Compound  Space group  System  Theory  Remark  Result  measured
tetragonal barium scandium hafnium oxide (BaSc₂HfO₆)  P4/mmm, tetragonal  -  PW91  doubtful: it includes the strain energy of another functional's geometry  enthalpy of formation -2.90 eV/atom  -
Cr2Ni6P3  Pmmn  -  DFT-PBE  -  enthalpy of formation -0.43 eV/atom  -
rock-salt SnS  Fm-3m  -  DFT-r2SCAN  -  polycrystalline shear modulus in the Voigt-Reuss-Hill approximation 33.70 GPa; E_VRH 85.09 GPa; single-crystal elastic constant C11 146.3 GPa; single-crystal elastic constant C12 16.39 GPa; single-crystal elastic constant C44 21.01 GPa; Poisson's ratio (Hill) 0.263  SnS (Pnma): shear modulus = 23.11 GPa (polycrystal, 97% dense, ultrasonic speeds), Young's modulus = 39.6 GPa (ultrasonic pulse echo), Poisson's ratio = 0.251 (polycrystal, 97% dense, ultrasonic longitudinal and transverse speeds)
orthorhombic Mo-Al compound MoAl  Cmmm, orthorhombic  -  rev-vdW-DF2  -  atomic volume 15.3 Å3/atom  -
CuAu-ordered Ga₀.₅Al₀.₅N  -  under biaxial strain of -1.5% in the (110) plane, other dimensions fixed  DFT-PBE  -  calculated band gap 2.85 eV  -
orthorhombic zirconium niobium oxide (ZrNb₃O₈)  Cmmm, orthorhombic  -  DFT (LDA)  -  incompressibility 254 GPa  -
orthorhombic ordered ZnS₀.₈Se₀.₂  Imm2, orthorhombic  -  DFT (LDA)  -  hole effective mass (harmonic mean over directions) 0.335 mₑ  -
Mo2Se3Te  P3m1  -  optB88-vdW  -  enthalpy of formation -0.51 eV/atom  -
monoclinic ordered SnSe₀.₅Te₀.₅  Cm, monoclinic  [001] axis strained uniaxially by -1.5%  DFT-PBEsol  -  atomic volume 28.5 Å3/atom  -
bismuth sulfide (Bi₂S₃)  -  2D form, in-plane εxx = εyy = -2%  DFT-PBEsol  -  hole effective mass (harmonic mean over directions) 0.448 mₑ; ΔE vs. the undeformed cell 7.044 meV atom⁻¹; mean in-plane 2D stress (positive = tensile) -2.066 N/m  -
rock-salt LaP  Fm-3m  +1.2% shear strain between [110] and [001]  DFT-PBEsol  -  avg. NN distance rNN 2.988 Å; minimum first-shell coordination distance d_min of P 2.988 Å; maximum distance from P to its first-shell neighbors 2.988 Å  -
orthorhombic Fe-Co-Pt-Pd compound FeCoPtPd  Pmmm, orthorhombic  -  EAM (force field)  -  wavenumber of the lowest-lying optical phonon at the Brillouin zone centre (negative if imaginary) 118.3 cm-1  -
trigonal lead germanide (PbGe₇)  P3m1, trigonal  [0001] axis strained uniaxially by +1%  DFT-PBE  -  atomic volume 26.2 Å3/atom  -
monoclinic GeTi₃O₈  P2/m, monoclinic  -  DFT-HSE06  -  calculated band gap 3.19 eV  -
hexagonal TaVCN  P6̄, hexagonal  -  DFT-r2SCAN  -  atomic volume 10.7 Å3/atom  -
monoclinic scandium bismuth oxide (ScBiO₃)  Cc, monoclinic  (100) plane strained biaxially by -3.6%  DFT-PBEsol  -  atomic volume 12.9 Å3/atom  unstrained ScBiO3 (C2): volume = 13.73 Å³/atom (diffraction)
monoclinic sodium titanium chromium oxide (Na₂Ti₇Cr₂O₁₉)  C2/m, monoclinic  -  DFT-r2SCAN  -  maximum local spin moment 2.130 μ_B  -
orthorhombic niobium tungsten selenide (NbW₃Se₈)  Imm2, orthorhombic  under biaxial strain of +2% in the (010) plane, other dimensions fixed  PBE+D3(BJ)  doubtful  DOS near EF (about ±0.4 eV) 0.259 states/eV per atom  -
cobalt blue (CoAl₂O₄)  -  -  MACE-MPA-0 (machine-learned potential)  -  atomic volume 9.8 Å3/atom  -
Li2AgP  P63/mmc  -  DFT-r2SCAN  -  enthalpy of formation -0.57 eV/atom  -
monoclinic SnC₃O₈  C2, monoclinic  -  mBJ  -  calculated band gap 4.84 eV  -
tetragonal Rh-Co-Al compound RhCoAl₄  P4/mmm, tetragonal  -  MACE-MPA-0 (machine-learned potential)  without LO-TO splitting  top zone-centre optical mode 362 cm-1  -
GeSi2N4  R3m  +1.5% uniaxial strain along [0001]  DFT-PBE  -  wavenumber of the lowest-lying optical phonon at the Brillouin zone centre (negative if imaginary) 212.3 cm-1; relative permittivity εr (electronic contribution, averaged over directions) 5.898  -
tetragonal Fe-Ga compound FeGa₂  P4/mmm, tetragonal  with the lattice vectors of FeSi₂  DFT-PBE  without LO-TO splitting  top zone-centre optical mode 332 cm-1  -